zinkosite (ZnSO4): calculated and measured properties

Density. Calculations give 3.98 g/cm³ with HSEsol, 3.721 g/cm³ with GGA-PBE, 3.83 g/cm³ with HSE, 3.911 g/cm³ with GGA-PBEsol, 3.91 g/cm³ with r²SCAN and 3.98 g/cm³ with r2SCAN+rVV10. In the lab it is 3.8 g/cm³ and 3.883 g/cm³ (zinkosite, 298 K).

Cohesive energy. Calculations give 4.31 eV/atom with r2SCAN+rVV10 and 4.2 eV/atom with r²SCAN. Measurements give 2389 kJ/mol, or 4.1267 eV per atom (atomisation enthalpy at 298 K).

Formation energy. Calculations give -1.566 eV/atom with r²SCAN, -1.404 eV/atom with GGA-PBE, -1.519 eV/atom with GGA-PBEsol, -1.597 eV/atom with HSEsol, -1.614 eV/atom with r2SCAN+rVV10, -1.505 eV/atom with HSE and -1.579 eV/atom with MACE-MPA-0 (machine-learned potential). Experiment gives -982.8 kJ/mol, or -1.698 eV/atom (formation enthalpy, orthorhombic, 298 K), -978.2 kJ/mol, or -1.69 eV/atom (formation enthalpy, orthorhombic, 298 K) and -233.4 kcal/mol, or -1.687 eV/atom (formation enthalpy, 291 K).

Volume. Calculations give 11.67 Å³/atom with HSE, 12.12 Å³/atom with MACE-MPA-0 (machine-learned potential), 12.14 Å³/atom with BLYP, 11.42 Å³/atom with AFQMC on the volume (with the RPA's size correction and r2SCAN's curve), 11.42 Å³/atom with GGA-PBEsol, 12.01 Å³/atom with GGA-PBE, 11.18 Å³/atom with PET-OMAD-S+D3(BJ) (machine-learned potential), 11.22 Å³/atom with r2SCAN+rVV10, 11.42 Å³/atom with r²SCAN, 11.24 Å³/atom with HSEsol and 11.42 Å³/atom with PET-MAD-S 1.6 (machine-learned potential). Experiment gives 11.48 Å³/atom (diffraction) and 11.55 Å³/atom (diffraction).